First-principles data

With HSE06, we obtain for CsSnBiBr6 (P312) a lattice constant a of 7.626 Å, a lattice constant c of 8.058 Å, a density of 3.846 g/cm³ and a mean distance to the nearest neighbour of 2.979 Å.
Calculations on triclinic C10H5Cl2NO2 (P-1, triclinic) with HSE06+D3 yield a lattice constant a of 7.575 Å, a lattice constant b of 8.256 Å, a lattice constant c of 8.754 Å, a density of 1.709 g/cm³, a mean distance to the nearest neighbour of 1.237 Å and a shortest distance from H to its first shell of neighbours of 1.023 Å. Measurements on it find a = 7.5, b = 8.402, c = 8.732 Å (single crystal, 173 K, single-crystal X-ray diffraction, on the paper's own axes).
With r²SCAN, we obtain for tetragonal tungsten digermanide (WGe2) (I4/mmm, tetragonal) (-2.4% equibiaxial strain in (110)) a lattice constant a of 3.298 Å, a lattice constant c of 7.985 Å, a density of 12.60 g/cm³, a mean distance to the nearest neighbour of 2.619 Å, a shortest distance from Ge to its first shell of neighbours of 2.609 Å and a longest distance from Ge to its first shell of neighbours of 2.744 Å. When WGe2 (MoSi2 type, I4/mmm) is measured, a = 3.337, c = 8.276 Å (W-rich limit of homogeneity range, quenched from 77 kbar synthesis, X-ray powder diffraction). When unstrained WGe2 (MoSi2 type, I4/mmm) is measured, the density is 12.1 g/cm³ (X-ray density, Ge-rich limit of homogeneity range, X-ray powder diffraction).
Calculations on BF2 (P21/c) with r²SCAN+rVV10 (remark: doubtful: two programs disagree under rev-vdW-DF2) yield a lattice constant a of 4.597 Å, a lattice constant b of 6.219 Å and a lattice constant c of 6.188 Å. Experiment gives it a = 4.826 Å (single crystal, single-crystal X-ray diffraction, on the paper's own axes).
With PBEsol, we obtain for hexagonal manganese selenide (MnSe) (P63/mmc, hexagonal) a lattice constant a of 3.677 Å. Measurements on it find a = 3.87, c = 6.3 Å (NiAs type, powder, 4.2 K, neutron diffraction).
With HSE06, we obtain for K2AuCuSe2 (C2/m) (-1.5% biaxial strain in the (010) plane) a lattice constant a of 14.79 Å, a lattice constant b of 4.960 Å, a lattice constant c of 5.201 Å, a density of 4.323 g/cm³, a mean distance to the nearest neighbour of 2.634 Å and a shortest distance from K to its first shell of neighbours of 3.253 Å.
With HSE06, we obtain for Pb4S3Te (C2/m) (+1.5% uniaxial strain along [100]) a lattice constant a of 14.55 Å, a lattice constant b of 4.286 Å, a lattice constant c of 7.427 Å, a density of 7.657 g/cm³, a mean distance to the nearest neighbour of 3.008 Å and a shortest distance from Te to its first shell of neighbours of 3.152 Å.
With r²SCAN, we obtain for Nb6AlGaC2 (Amm2) (+2% biaxial strain in the (010) plane) a lattice constant a of 8.637 Å, a lattice constant b of 3.196 Å, a lattice constant c of 11.03 Å, a density of 7.401 g/cm³, a mean distance to the nearest neighbour of 2.302 Å and a shortest distance from Nb to its first shell of neighbours of 2.194 Å.
Calculations on monoclinic BaInZn (C2/m, monoclinic) with r²SCAN yield a lattice constant a of 11.63 Å, a lattice constant b of 5.035 Å, a lattice constant c of 8.360 Å, a density of 5.966 g/cm³, a mean distance to the nearest neighbour of 3.051 Å and a β of the conventional cell of 133.8 °.
Calculations on Ta2Nb2VC5 (R3m) (+1.5% biaxial strain in the (0001) plane) with r²SCAN yield a lattice constant a of 3.179 Å, a lattice constant c of 37.65 Å, a density of 9.957 g/cm³, a mean distance to the nearest neighbour of 2.205 Å, a shortest distance from Nb to its first shell of neighbours of 2.209 Å and a longest distance from Nb to its first shell of neighbours of 2.276 Å.
With r²SCAN, we obtain for hexagonal zinc sulfide (ZnS) (P63mc, hexagonal) (under uniaxial strain of +0.75% in the [1-100] direction) a lattice constant a of 3.829 Å, a lattice constant c of 49.70 Å, a density of 4.124 g/cm³, a mean distance to the nearest neighbour of 2.334 Å, a shortest distance from S to its first shell of neighbours of 2.333 Å and a longest distance from S to its first shell of neighbours of 2.342 Å. When unstrained ZnS (16-layer polytype, P63mc) is measured, a = 3.82, c = 50.08 Å (diffraction). When unstrained ZnS (phase not stated) is measured, the density is 4.1 g/cm³.
Calculations on BaGa2B2O7 (Cmcm) (-1.5% biaxial strain in the (001) plane) with HSE06 yield a lattice constant a of 11.62 Å, a lattice constant b of 8.570 Å, a lattice constant c of 5.905 Å, a density of 4.638 g/cm³, a mean distance to the nearest neighbour of 1.629 Å and a shortest distance from Ba to its first shell of neighbours of 2.689 Å. When BaGa2B2O7 (Cmcm) is measured, a = 11.743, b = 8.708, c = 5.804 Å (X-ray powder diffraction, on the paper's own axes).
With r²SCAN, we obtain for InB2 (P6/mmm) a lattice constant a of 3.129 Å, a lattice constant c of 4.172 Å, a density of 6.404 g/cm³ and a mean distance to the nearest neighbour of 2.124 Å.
Calculations on cubic hafnium dodecaboride (HfB12) (Fm-3m, cubic) with r²SCAN yield a lattice constant a of 7.369 Å, a density of 5.116 g/cm³ and a mean distance to the nearest neighbour of 1.754 Å. Experiment gives HfB12 (Fm-3m) a = 7.377 Å.
With PBEsol, we obtain for orthorhombic CuNiPt (Imma, orthorhombic) (at p = 4.5 GPa) a lattice constant a of 4.639 Å, a lattice constant b of 4.665 Å, a lattice constant c of 6.624 Å, a density of 14.70 g/cm³, a mean distance to the nearest neighbour of 2.457 Å and a mean distance from the Pt site to its 16 nearest neighbours of 2.764 Å.
Calculations on rhombohedral S6Sn2V (R-3, rhombohedral) with r²SCAN+D3(BJ) yield a lattice constant a of 6.228 Å, a lattice constant c of 17.16 Å, a density of 4.155 g/cm³ and a mean distance to the nearest neighbour of 2.423 Å.
With PBEsol, we obtain for cubic AuPt4U (F-43m, cubic) a lattice constant a of 7.442 Å, a density of 19.58 g/cm³ and a mean distance to the nearest neighbour of 2.777 Å.
Calculations on monoclinic Ge2MoSi4Ta2 (C2, monoclinic) (at p = 3 GPa) with r²SCAN yield a lattice constant a of 4.744 Å, a lattice constant b of 8.310 Å, a lattice constant c of 6.573 Å, a density of 9.171 g/cm³, a mean distance to the nearest neighbour of 2.554 Å and a shortest distance from Mo to its first shell of neighbours of 2.554 Å.
With r²SCAN, we obtain for GeSnSTe (P4/mmm) (at 6 GPa) a lattice constant a of 4.114 Å, a lattice constant c of 5.667 Å, a density of 6.077 g/cm³, a mean distance to the nearest neighbour of 2.833 Å, a shortest distance from Sn to its first shell of neighbours of 2.833 Å and a longest distance from Sn to its first shell of neighbours of 2.909 Å.
Calculations on monoclinic ordered SnS0.25Se0.5Te0.25 (P2/m, monoclinic) (at p = 1.5 GPa) with r²SCAN yield a lattice constant a of 7.338 Å, a lattice constant b of 4.251 Å, a lattice constant c of 7.359 Å, a density of 6.083 g/cm³, a mean distance to the nearest neighbour of 2.968 Å and a mean distance from the Sn site to its 6 nearest neighbours of 3.003 Å.
With r²SCAN, we obtain for tetragonal O9Pb2SnZr3 (P4/mmm, tetragonal) a lattice constant a of 4.158 Å, a lattice constant c of 12.47 Å, a density of 7.323 g/cm³ and a mean distance to the nearest neighbour of 2.249 Å.
Calculations on tetragonal Ni3PdPt4 (I4/mmm, tetragonal) (+0.5% equibiaxial strain in (110)) with PBEsol yield a lattice constant a of 3.810 Å, a lattice constant c of 14.80 Å, a density of 16.43 g/cm³, a mean distance to the nearest neighbour of 2.618 Å, a shortest distance from Pd to its first shell of neighbours of 2.682 Å and a longest distance from Pd to its first shell of neighbours of 2.715 Å.
With r²SCAN, we obtain for antiperovskite InNTi3 (+2.4% equibiaxial strain in (111)) a lattice constant a of 4.217 Å, a density of 6.043 g/cm³, a mean distance to the nearest neighbour of 2.273 Å, a shortest distance from Ti to its first shell of neighbours of 2.108 Å, a longest distance from Ti to its first shell of neighbours of 2.108 Å and a strain normal to the (111) plane of -2.797 %. In the lab, unstrained InNTi3 (Pm-3m) shows a = 4.19 Å (powder). In the lab, unstrained InNTi3 (cubic, Pm-3m) shows a density of 6.15 g/cm³ (X-ray density).
With r²SCAN, we obtain for orthorhombic FeNi3Pt2 (Pmmm, orthorhombic) (at p = 4 GPa) a lattice constant a of 2.662 Å, a lattice constant c of 7.957 Å, a density of 13.95 g/cm³, a mean distance to the nearest neighbour of 2.524 Å and a mean distance from the Fe site to its 12 nearest neighbours of 2.549 Å.
Calculations on triclinic C40H42 (P-1, triclinic) (at p = 1 GPa) with rVV10 yield a lattice constant a of 6.056 Å, a lattice constant b of 9.213 Å, a lattice constant c of 13.45 Å, a density of 1.279 g/cm³, a mean distance to the nearest neighbour of 1.134 Å and a shortest distance from C to its first shell of neighbours of 1.086 Å. Experiment gives C40H42 (P-1) a = 6.584, b = 9.219, c = 13.54 Å (single crystal, 100 K, single-crystal X-ray diffraction, on the paper's own axes).
Calculations on monoclinic Al4In2PSb5 (Cm, monoclinic) with HSE06 yield a lattice constant a of 22.67 Å, a lattice constant b of 4.375 Å, a lattice constant c of 7.583 Å, a density of 4.579 g/cm³, a mean distance to the nearest neighbour of 2.599 Å and a β of the conventional cell of 109.5 °.
With PBEsol, we obtain for orthorhombic IrMnRhV (Pmmm, orthorhombic) (+3% equibiaxial strain in (001)) (remark: doubtful) a lattice constant a of 3.731 Å, a lattice constant b of 3.882 Å, a lattice constant c of 3.671 Å, a density of 12.52 g/cm³, a mean distance to the nearest neighbour of 2.617 Å and a shortest distance from Mn to its first shell of neighbours of 2.617 Å.
Calculations on AlB2N2P (P3m1) (at 6 GPa) with HSE06 yield a lattice constant a of 2.935 Å, a lattice constant c of 14.69 Å, a density of 3.260 g/cm³, a mean distance to the nearest neighbour of 1.690 Å, a shortest distance from B to its first shell of neighbours of 1.513 Å and a longest distance from B to its first shell of neighbours of 1.948 Å.
Calculations on monoclinic In4O9Y2 (Cm, monoclinic) (-1% equibiaxial strain in (001)) with r²SCAN yield a lattice constant a of 13.74 Å, a lattice constant b of 3.333 Å, a lattice constant c of 8.473 Å, a density of 6.824 g/cm³, a mean distance to the nearest neighbour of 2.147 Å and a shortest distance from Y to its first shell of neighbours of 2.163 Å.
With r²SCAN, we obtain for tetragonal As2CuIrLa2O2 (P-4m2, tetragonal) (-4.5% equibiaxial strain in (001)) a lattice constant a of 3.960 Å, a lattice constant c of 9.024 Å, a density of 8.396 g/cm³, a mean distance to the nearest neighbour of 2.396 Å, a shortest distance from Ir to its first shell of neighbours of 2.438 Å and a longest distance from Ir to its first shell of neighbours of 2.438 Å.
Calculations on orthorhombic triuranium octoxide (U3O8) (Cmmm, orthorhombic) (+2.25% equibiaxial strain in (010)) with PBEsol yield a lattice constant a of 7.090 Å, a lattice constant b of 11.35 Å, a lattice constant c of 4.218 Å, a density of 8.243 g/cm³, a mean distance to the nearest neighbour of 2.103 Å and a shortest distance from U to its first shell of neighbours of 2.081 Å. Experimentally, unstrained U3O8 (α, Amm2) has a density of 8.3 g/cm³ (theoretical density).
Calculations on orthorhombic N2OTaY (Pmc21, orthorhombic) (at p = 10 GPa) with HSE06 yield a lattice constant a of 3.907 Å, a lattice constant b of 5.583 Å, a lattice constant c of 5.450 Å, a density of 8.768 g/cm³, a mean distance to the nearest neighbour of 2.036 Å and a shortest distance from N to its first shell of neighbours of 1.910 Å.